## Ti4Ge2SnPb [P2/m]
DFT-LDA results
mean atomic volume: 18.6 Å³ per atom

## VMg2O3 [Immm]
GGA-PBEsol results
mean atomic volume: 9.3 Å³ per atom

## La2SrS2F4 [I4/mmm]
SevenNet-0+D3(BJ) (machine-learned potential) results
mean atomic volume: 17.9 Å³ per atom

## wolframite InTaO4 [P2/c]
MACE-MPA-0 (machine-learned potential) results
mean atomic volume: 12.5 Å³ per atom
expt.: volume = 11.98 Å³/atom (diffraction)

## Ag2V [C2/m]
PET-OMat-S (machine-learned potential) results
mean atomic volume: 16.9 Å³ per atom

## Pt3Ti3Ge2Si [Imm2], (001) biaxial strain, ε = -1.6%
GGA-PBEsol results
mean atomic volume: 16.8 Å³ per atom

## MnNF [Pmn21], at 2 GPa
r²SCAN results
mean atomic volume: 9.8 Å³ per atom

## PtRu3 [Imm2]
r²SCAN+rVV10 results
mean atomic volume: 13.8 Å³ per atom

## MgSnPbTe3 [Imm2], (100) biaxial strain, ε = +1%
vdW-DF2 results
mean atomic volume: 36.0 Å³ per atom

## In5PdY3 [P-62m]
PET-MAD-S 1.6 (machine-learned potential) results
mean atomic volume: 24.1 Å³ per atom

## PtCaGe2 [R-3m]
DFT-LDA results
mean atomic volume: 19.1 Å³ per atom

## W4CrSc [Cm], at 6 GPa
r²SCAN results
mean atomic volume: 15.4 Å³ per atom

## Hf2N [I41/amd], +0.8% strain applied along the [110] axis
GGA-PBEsol results
mean atomic volume: 15.2 Å³ per atom

## Al2MoNbTi [P-1]
GGA-PBEsol results
mean atomic volume: 15.8 Å³ per atom

## BaTi2O5 [Pnma], -0.75% biaxial strain in the (100) plane
r²SCAN results
mean atomic volume: 13.7 Å³ per atom
expt.: unstrained BaTi2O5 (C2): volume = 12.70 Å³/atom (293 K, diffraction)

## orthorhombic PbCsBr3
r²SCAN results
mean atomic volume: 38.5 Å³ per atom
expt.: volume = 39.66 Å³/atom (293 K, diffraction)